Computed values

PBEsol predicts that a slab cut parallel to the (001) plane of ZnF2 (thickness ≈ 8 Å) has a VBM depth below vacuum of 7.49 eV. HSE06+D3(BJ) predicts that the Nb2S5(100) surface [C2, No. 5] (thickness t = 19.5 Å) has a computed direct gap E_g,dir of 1.324 eV. PBE gives neutral v(La) in LaKC4 [C2, No. 5] (24 atoms/cell) a net magnetic moment of the simulation cell (spin only) of 0.990 μ_B and a maximum spin magnetic moment on a single atom of 0.191 μ_B. PBEsol predicts that a neutral Sn vacancy in Pb2SnS3 [P-3m1] (24-atom cell, from the pure elements) has an E_f of 1.68 eV. Experiment gives SnFe3 (P63/mmc) a net moment of 1.7 μB/atom (at 2 K, by SQUID magnetometry, on a single crystal). PBEsol gives SnFe3 [Fm-3m, No. 225] a magnetization M of 1.55 Bohr magnetons per atom. PBE+D3(BJ) predicts that BiSbSe3 [Cm, No. 8] has a volume per atom of 27.2 Å³/atom. EAM (force field) gives AuPt [P4/mmm, No. 123] a G_H of 40.98 GPa, a polycrystalline Young's modulus (Hill) of 115.0 GPa, an alloy formation energy referenced to the Fm-3m phases of platinum and gold of 47.12 meV per atom, a Poisson's ratio (Voigt–Reuss–Hill average) of 0.403, a longitudinal wave velocity of the polycrystalline aggregate of 3.634 km s⁻¹ and a transverse acoustic velocity v_T in polycrystalline form of 1.465 km s⁻¹. rev-vdW-DF2 predicts that W substituting for Mo in TaMoSe4 [P-6m2] (1 in 4) has a length of lattice vector a of 3.377 Å, a unit cell dimension c of 12.94 Å, an average distance from the impurity site to the 6 nearest atoms of 2.555 Å and a volumetric strain based on volume per atom of 0.064 %.